Calculated properties

| Crystal | Space group | System | Method | Remark | Result | measured |
|---|---|---|---|---|---|---|
| Cu2Ga | #139 | - | r2SCAN | doubtful | cell parameter along the c axis 8.097 angstrom | - |
| GePb2S2Se | #156 | - | PET-OMAD-S (machine-learned potential) | - | formation energy from the elements -0.43 eV/atom | - |
| DyEuOsB2 | Pnma | - | PBE+U | - | formation energy from the elements -0.10 eV/atom | - |
| NTiVZr | #187 | -1% biaxial strain in the (0001) plane | vdW-DF2 | - | electronic density of states near the Fermi level (within about 0.2 eV) 1.170 states/eV per atom; strain energy per atom 3.432 meV/atom; avg. in-plane stress (+ = tension) -3.200 GPa | - |
| C4HfSi3 | #156 | - | PBE | - | electron band mass 0.43 m_e | - |
| cubic perovskite NaO3Ta | - | +1.5% uniaxial strain along [001] | PBE | - | lowest ω_opt(Γ) (< 0 if imaginary) -137.0 cm^-1 | - |
| NbO6Pb2Zr | #225 | +0.75% shear strain between [110] and [001] | AM05 | - | calculated Eg 0.00 eV | - |
| NTa | #194 | - | PBEsol | - | ρ_calc 15.47 g/cm3; mean nearest-neighbor separation 2.198 angstrom; lattice constant a 2.945 angstrom; cell parameter along the c axis 5.572 angstrom; avg. NN distance at the Ta site (6 neighbors) 2.198 angstrom | a = 3.048, c = 4.918 Å (diffraction); NTa (ε, hexagonal B35): density 14.3 g/cm³ |